{"compound": "Au3CsS2", "space_group": "R-3m", "method": "HSEsol", "V/N [A^3/atom]": 32.7, "measured": "Au3CsS2 (P-3m1): volume 28.11 Å³/atom (diffraction)"}